| compound | symmetry | case | measured | functional | remark | result |
|---|---|---|---|---|---|---|
| HfZrSn2O8 | #3 | - | - | MACE-MPA-0 (machine-learned potential) | without LO-TO splitting | highest-frequency Γ mode without LO–TO splitting 713 cm⁻¹ |
| LaRuFe2O6 | #146 | - | - | r²SCAN | - | density of states within about 0.2 eV of the Fermi energy 0.421 states/eV per atom; near-EF spin polarization -99.51 %; highest spin magnetic moment among all atomic sites 3.860 Bohr magnetons |
| LaSc2S4Br | #123 | - | - | PBE | - | lowest q = 0 optical phonon frequency ν_opt (minus sign if imaginary) 14.71 cm⁻¹ |
| CdZnO2 | #115 | -0.5% biaxial strain in the (100) plane | - | PBE | - | ΔE vs. the undeformed cell 0.433 meV atom⁻¹; average in-plane normal stress (+ tensile, − compressive) -0.799 GPa |
| HfTi3Si4 | Pmm2 | - | - | PET-OMAD-S (machine-learned potential) | - | E_form -0.58 eV per atom |
| NbW2ReS8 | Pmm2 | -2.4% biaxial strain in the (010) plane | - | GFN1-xTB (tight binding) | doubtful: it relaxed to a cell whose proportions differ from the given one's by over 8% | average volume per atom 15.9 Å³ per atom |
| WMo3C4 | #194 | -2.4% biaxial strain in the (0001) plane | - | PBEsol | - | density of states within about 0.4 eV of the Fermi energy 0.299 states/eV per atom; ΔE vs. the undeformed cell 27.69 meV atom⁻¹; average in-plane normal stress (+ tensile, − compressive) -18.88 GPa |
| β′-MgAg | - | +0.75% biaxial strain in the (111) plane | - | EAM (force field) | - | ΔE vs. the undeformed cell 1.086 meV atom⁻¹; average in-plane normal stress (+ tensile, − compressive) 1.163 GPa |
| HfSSe | - | ultrathin sheet | - | PBEsol | - | lattice parameter along the a axis 3.649 Å; average nearest-neighbor distance 2.568 Å; z_max − z_min of the atomic positions 3.010 Å; distance from sulfur to the closest atom in its first coordination shell 2.523 Å; longest S bond length in the first coordination shell 2.523 Å |
| Cu3Au-type ZrIr3 | - | - | - | MACE-MPA-0 (machine-learned potential) | without LO-TO splitting | highest-frequency Γ mode without LO–TO splitting 192 cm⁻¹ |
| YReRu2Si2 | #65 | +1% uniaxial strain along [100] | - | PBE | doubtful | density of states within about 0.2 eV of the Fermi energy 0.819 states/eV per atom |
| Sb3AsSe3 | #160 | -1.2% uniaxial strain along [1-100] | - | PBE+D3(BJ) | doubtful | hole conductivity effective mass (directional harmonic mean) 0.715 m_0 |
| Ru5Rh | P-3m1 | -1.2% biaxial strain in the (0001) plane | - | PET-OMat-S (machine-learned potential) | - | ΔE vs. the undeformed cell 7.637 meV atom⁻¹; average in-plane normal stress (+ tensile, − compressive) -7.537 GPa |
| cubic perovskite BaTiO3 | - | +1% uniaxial strain along [110] | unstrained BaTiO3 (Pm-3m): band gap 3.41 eV (thermal gap from high-temperature equilibrium conductivity (above 600 C), conductivity minimum vs PO2) | r²SCAN | - | calculated band-gap energy 2.13 eV |
| Ge | - | - | volume 22.63 Å³/atom (diffraction) | rev-vdW-DF2 | - | average volume per atom 24.2 Å³ per atom |
| W2Mo2SSe7 | #6 | +1.5% biaxial strain in the (001) plane | - | PBE+D3(BJ) | - | hole conductivity effective mass (directional harmonic mean) 0.784 m_0; ΔE vs. the undeformed cell 5.862 meV atom⁻¹; average in-plane normal stress (+ tensile, − compressive) 3.326 GPa |
| Al2PAs | Cm | +1.6% biaxial strain in the (001) plane | - | PBE | - | longest P bond length in the first coordination shell 2.429 Å; strain along the (001) plane normal -0.788 % |
| Cu3SbSe4 | #121 | +3% biaxial strain in the (001) plane, other dimensions held | - | PET-OMAD-S (machine-learned potential) | - | ΔE vs. the undeformed cell 16.31 meV atom⁻¹; average in-plane normal stress (+ tensile, − compressive) 3.656 GPa |
| KGdSn2O6 | #123 | - | - | MACE-MPA-0 (machine-learned potential) | without LO-TO splitting | highest-frequency Γ mode without LO–TO splitting 726 cm⁻¹ |
| Mo2STe3 | #44 | - | - | rev-vdW-DF2 | doubtful | conduction-band effective mass 0.67 m_0 |
| TiNbAl4 | Amm2 | - | - | PBE | - | average volume per atom 16.4 Å³ per atom |
| Sr3HfSnO7 | #107 | +2.25% biaxial strain in the (001) plane | - | MACE-MPA-0 (machine-learned potential) | - | average volume per atom 15.3 Å³ per atom |
| Ti2Pt2GeSi | #31 | - | - | PBE | - | average volume per atom 15.4 Å³ per atom |
| LaC2 | I4/mmm | on the lattice of YC2 | - | MACE-MPA-0 (machine-learned potential) | - | lowest q = 0 optical phonon frequency ν_opt (minus sign if imaginary) 299.9 cm⁻¹ |